{"formula": "S2 Sb1", "sg": "No. 5", "xc": "SCAN+rVV10", "theoretical band-gap energy [eV]": 1.2}
{"formula": "Zn4OS3", "sg": "Pmn21", "xc": "DFT-r2SCAN", "mass per unit volume [g/cc]": 4.477, "average nearest-neighbor distance [Å]": 2.118, "unit cell dimension a [Å]": 7.316, "unit-cell parameter b [Å]": 6.331, "lattice parameter c [Å]": 5.985, "mean first-shell distance ⟨R⟩ for the Zn site [Å]": 2.000}
{"formula": "Cd2 Cl1 I2 Mg1 P1", "sg": "No. 6", "case": "in the MgCd2AsClI2 lattice", "xc": "DFT-r2SCAN", "wavenumber of the lowest-lying optical phonon at the Brillouin zone centre (negative if imaginary) [cm^-1]": 28.84, "average ε∞": 4.338, "long-wavelength index of refraction (isotropic average)": 2.083}
{"formula": "Cu1 Ga1 Ir2", "sg": "No. 225", "xc": "DFT-HSE06", "volume per atom [Å^3/atom]": 13}
{"formula": "Au1 S2 Sc1", "sg": "No. 166", "case": "in the AuAlS2 lattice", "xc": "DFT-r2SCAN", "average nearest-neighbor distance [Å]": 2.271, "mean distance d_avg of the 6 nearest atoms from the Sc site [Å]": 2.457}
{"formula": "N4 Nb1 V1 Zr2", "sg": "No. 156", "xc": "DFT-PBEsol", "bulk modulus K [GPa]": 291}
{"formula": "K2 O3 Te1", "sg": "No. 9", "xc": "DFT-r2SCAN", "wavenumber of the lowest-lying optical phonon at the Brillouin zone centre (negative if imaginary) [cm^-1]": 54.17, "average ε∞": 2.769, "long-wavelength index of refraction (isotropic average)": 1.664}
{"formula": "Ba1 Bi1 I1 Sr1", "sg": "No. 160", "xc": "PET-OMat-S (machine-learned potential)", "volume per atom [Å^3/atom]": 45}
{"formula": "Ga1 Pt2 Sc1", "sg": "No. 119", "xc": "BEEF-vdW", "volume per atom [Å^3/atom]": 17}
{"formula": "Fe7 Pd1", "sg": "No. 229", "xc": "PBEsol+DMFT", "maximum long-time d-shell magnetic moment in the paramagnetic phase [μB]": 2.318, "max. d-shell μ_inst [μB]": 2.631}
{"formula": "Au3 K1 Na2 P1 Sb1", "sg": "No. 160", "case": "under biaxial strain of +0.8% in the (0001) plane", "xc": "DFT (LDA)", "theoretical smallest direct gap [eV]": 0.513}
{"formula": "Hg1 S1 Te4 Zn4", "sg": "No. 82", "xc": "LDA+U", "theoretical smallest direct gap [eV]": 1.127}
{"formula": "Cu2 Ge1 Hg1 S2 Te2", "sg": "No. 5", "case": "under biaxial strain of -1% in the (010) plane", "xc": "DFT-PBEsol", "remark": "without LO-TO splitting", "top zone-centre optical mode [cm^-1]": 337}
{"formula": "Al2 Co3 V1", "sg": "No. 123", "case": "+2.4% [001] uniaxial strain, lateral dimensions fixed", "xc": "DFT-PBEsol", "average nearest-neighbor distance [Å]": 2.462, "shortest Co–X distance (X in the first shell) [Å]": 2.456, "maximum distance from Co to its first-shell neighbors [Å]": 2.982}
{"formula": "Cu2 La1 Lu1 O4", "sg": "No. 164", "xc": "SevenNet-l3i5+D3(BJ) (machine-learned potential)", "elastic stiffness c44 [GPa]": 7.79, "ν (Hill average)": 0.399}
{"formula": "Al1 B2 In1 P4", "sg": "No. 25", "xc": "DFT-HSE06", "maximum distance from B to its first-shell neighbors [Å]": 2.084}
{"formula": "In2GaAs2Sb", "sg": "P3m1", "case": "+1.6% uniaxial strain along [0001]", "xc": "DFT-PBEsol", "electronic density of states near the Fermi level (within about 0.2 eV) [states/eV per atom]": 0.077, "strain energy [meV per atom]": 2.033, "uniaxial stress (+ tensile, − compressive) [GPa]": 1.415}
{"formula": "F1 In1", "sg": "No. 139", "xc": "r2SCAN+rVV10", "wavenumber of the lowest-lying optical phonon at the Brillouin zone centre (negative if imaginary) [cm^-1]": -65.56}
{"formula": "BeMgCd2Se4", "sg": "P-42m", "xc": "DFT-PBEsol", "bulk modulus K [GPa]": 56}
{"formula": "Al5 Co1 Rh4", "sg": "No. 83", "xc": "DFT-PBEsol", "E_f [eV per atom]": -1.0}
{"formula": "Be2 Cd1 Se2 Te4 Zn3", "sg": "No. 5", "case": "+2% [100] uniaxial strain, lateral dimensions fixed", "xc": "PET-OMat-S (machine-learned potential)", "wavenumber of the lowest-lying optical phonon at the Brillouin zone centre (negative if imaginary) [cm^-1]": 40.14}
{"formula": "Fe1 O1", "sg": "No. 131", "case": "in the CuO lattice", "xc": "DFT-r2SCAN", "remark": "doubtful; without LO-TO splitting", "top zone-centre optical mode [cm^-1]": 719, "lab value": "unstrained Fe1 O1 (rock salt, Fm-3m): highest zone-centre phonon 320 cm⁻¹ (inelastic neutron scattering)"}
{"formula": "Al2 Ga1 Lu1 Se6", "sg": "No. 160", "xc": "MACE-MPA-0+D3(BJ) (machine-learned potential)", "volume per atom [Å^3/atom]": 24}
{"formula": "alpha-HgS", "case": "under biaxial strain of +3% in the (0001) plane", "xc": "DD-r2SCANH", "theoretical band-gap energy [eV]": 2.6, "lab value": "unstrained HgS (P3121): band gap 2.0 eV (red form)"}